First-principles data

crystal	symmetry	system	method	remark	highest zone-center phonon [cm⁻¹]	expt.
NbS2	P-3m1	+1% biaxial strain in the (0001) plane	PBE+D3(BJ)	without LO-TO splitting	398	unstrained NbS2 (3-layer polytype, R3m): highest zone-centre phonon 450 cm⁻¹ (Raman spectroscopy)
B2 TiRu	Pm-3m	-	DFT (PBEsol)	without LO-TO splitting	230	-
GeSSe	P3m1	-	PBE+D3(BJ)	without LO-TO splitting	376	-
trigonal Al2SbAs	P3m1, #156	-	r2SCAN+rVV10	without LO-TO splitting	366	-
tetragonal Sr2HfRuO6	I4/m, #87	-	SevenNet-0 (machine-learned potential)	without LO-TO splitting	757	-
SnSSe	-	freestanding sheet, in-plane strain: +2.4%, biaxial	rev-vdW-DF2	without LO-TO splitting	296	-
tetragonal NaAuSe	P4/nmm, #129	-	revPBE	without LO-TO splitting	169	-
trigonal HfMoN2	P-3m1, #164	-	SevenNet-l3i5 (machine-learned potential)	without LO-TO splitting	553	-
tetragonal Si2GeSn	P-4m2, #115	biaxially strained by +1% in the (110) plane	DFT (PBEsol)	without LO-TO splitting	373	-
KBiSn2O6	Fm-3m	-	DFT (PBE)	without LO-TO splitting	788	-
trigonal InGaSb2	P3m1, #156	biaxially strained by -1% in the (10-10) plane	DFT (PBEsol)	without LO-TO splitting	210	-
orthorhombic In3GaP4	Amm2, #38	shear strain of +3.38% between the [100] and [010] directions	DFT (PBE)	without LO-TO splitting	327	-
trigonal MgZn2O3	P3m1, #156	-	DFT (PBEsol)	without LO-TO splitting	633	-
monoclinic YAlGa2N4	Pm, #6	-	PET-OMat-S+D3(BJ) (machine-learned potential)	without LO-TO splitting	717	-
CaBe2N2	P-3m1	-	DFT (PBEsol)	without LO-TO splitting	811	-
tetragonal NbW2Ge3Si3	I4mm, #107	-	PET-OMat-S (machine-learned potential)	without LO-TO splitting	393	-
Ta2Nb2CN3	P3m1	-	PET-OMat-S (machine-learned potential)	without LO-TO splitting	703	-
rhombohedral CaAgScN2	R3m, #160	-	PET-MAD-S 1.6 (machine-learned potential)	without LO-TO splitting	496	-
monoclinic Rb2O6IBr	Cm, #8	-	MACE-MPA-0 (machine-learned potential)	without LO-TO splitting	779	-
zirconium ditelluride	-	freestanding sheet, +0.5% uniaxial strain along the shortest lattice vector	DFT (PBEsol)	without LO-TO splitting	214	-
AgNiSn2	P-3m1	-	DFT (PBEsol)	without LO-TO splitting	222	-
rhombohedral zinc germanium nitride	R3m, #160	P = 5 GPa	DFT (PBEsol)	without LO-TO splitting	791	ZnGeN2 (Pna21) at ambient pressure: highest zone-centre phonon 785.9 cm⁻¹ (single crystal, polarized micro-Raman)
Co6Ir	P-3m1	-	PET-OMat-S (machine-learned potential)	without LO-TO splitting	282	-
hexagonal perovskite rubidium nickel chloride	-	-2.25% (0001) biaxial strain, out-of-plane dimension fixed	DFT (PBE)	without LO-TO splitting	276	-